Simulation summary

We ran PBEsol on TaIr2 in Cmmm, orthorhombic (-3% uniaxial deformation along [100]) and found that its volume is 14.9 Å³/atom. We ran PET-OMat-S (machine-learned potential) on CaHF in P4/nmm and found that its volume is 13.8 Å³/atom. We ran PET-OMat-S (machine-learned potential) on rock-salt LaS in Fm-3m, cubic and found that its volume is 25.4 Å³/atom. When it is measured, the volume is 25.08 Å³/atom (diffraction). When NaFeAlH6 in P312 (+0.75% biaxial strain in the (0001) plane) is calculated with PBEsol, the volume is 9.0 Å³/atom. When IrCo3Ni in Imm2, orthorhombic (ε_biax = +1% in the (010) plane) is calculated with PBEsol, the volume is 11.3 Å³/atom. When LaY2ScP4 in Imma, orthorhombic (ε_biax = -2.25% in the (001) plane) is calculated with PET-OMAD-S (machine-learned potential), the volume is 21.8 Å³/atom. We ran LDA on Sr5Ag in P4/mmm, tetragonal (ε_biax = +2% in the (100) plane) and found that its volume is 40.6 Å³/atom. We ran PET-OMAD-S+D3(BJ) (machine-learned potential) on O1-NiO2 in P-3m1, trigonal (+3% uniaxial deformation along [0001]) and found that its volume is 10.0 Å³/atom. When TaTiNbMo5 in I4mm, tetragonal is calculated with r2SCAN, the volume is 16.1 Å³/atom. We ran rVV10 on Ge2H12B2N2 in P21/c (at 1 GPa) and found that its volume is 8.9 Å³/atom. When ordered In0.5Al0.5P in P3m1, trigonal is calculated with GFN1-xTB (tight binding), the volume is 23.8 Å³/atom. When Nb2MoIr in P4/mmm, tetragonal is calculated with OFR2, the volume is 16.2 Å³/atom. We ran PET-OMat-S+D3(BJ) (machine-learned potential) on C6HI2N3O6 in C2, monoclinic (1.5 GPa) and found that its volume is 13.3 Å³/atom. We ran r2SCAN on TiAgF6 in P-1, triclinic and found that its volume is 13.7 Å³/atom. Experiment gives it a volume of 14.10 Å³/atom (diffraction). We ran LDA on VNiGa in P63/mmc, hexagonal and found that its volume is 12.0 Å³/atom. We ran PBEsol on ordered Sn0.125Si0.875C in R3m, rhombohedral (ε_biax = +2% in the (0001) plane) and found that its volume is 11.4 Å³/atom. When ordered FrZn0.5Cd0.5As in P-6m2, hexagonal (ε_biax = +0.5% in the (0001) plane) is calculated with HSEsol+SOC, the volume is 33.1 Å³/atom. When Y6WS12 in R-3 (-2.4% biaxial strain in the (0001) plane) is calculated with r2SCAN, the volume is 22.8 Å³/atom. We ran SG4 on NbWRuCu5 in Pmm2, orthorhombic and found that its volume is 13.1 Å³/atom. When Li2CaPbCl6 in R3, rhombohedral (-1.5% uniaxial deformation along [0001]) is calculated with r2SCAN, the volume is 23.7 Å³/atom. When Mn2P in I4/mcm, tetragonal is calculated with MACE-MPA-0 (machine-learned potential), the volume is 10.9 Å³/atom. Experimentally, Mn2P (P-62m) has a volume of 12.26 Å³/atom (diffraction). We ran HSE06 on Ni7Ge3Si in P-6m2, hexagonal and found that its volume is 11.8 Å³/atom. When PbHg3Te4 in I-42m, tetragonal is calculated with PBEsol, the volume is 37.4 Å³/atom. We ran LDA on ordered AlP0.25As0.25Sb0.5 in Amm2, orthorhombic (1 GPa) and found that its volume is 24.6 Å³/atom. When Ca3SiO in Imma, orthorhombic (ε_biax = -4.5% in the (010) plane) is calculated with r2SCAN, the volume is 19.4 Å³/atom. Experimentally, unstrained Ca3SiO (Pnma) has a volume of 20.98 Å³/atom (diffraction). When MnPt2Pd8 in C2/m, monoclinic (ferromagnetic (010) planes stacked antiferromagnetically) is calculated with PBEsol, the volume is 14.5 Å³/atom. When S in Pnnm (at 3 GPa) is calculated with r²SCAN+D3(BJ), the volume is 21.8 Å³/atom. Experiment gives S (Pnnm) at ambient pressure a volume of 26.05 Å³/atom (diffraction). We ran vdW-DF3-opt1 on La2AgPtGa4Al8 in I4/mmm, tetragonal and found that its volume is 19.1 Å³/atom. We ran PBEsol on VC in P63/mmc, hexagonal (starting prototype: wurtzite) and found that its volume is 10.3 Å³/atom. When VC (Fm-3m) is measured, the volume is 9.14 Å³/atom (diffraction). We ran PBEsol on AgNaTa2O6 in Amm2 and found that its volume is 12.3 Å³/atom. When BaCa2NP in P4/mmm, tetragonal is calculated with PBEsol, the volume is 24.0 Å³/atom. When Sn2Te3 in P1, triclinic (ε_biax = -0.5% in the (001) plane) is calculated with r2SCAN, the volume is 34.3 Å³/atom.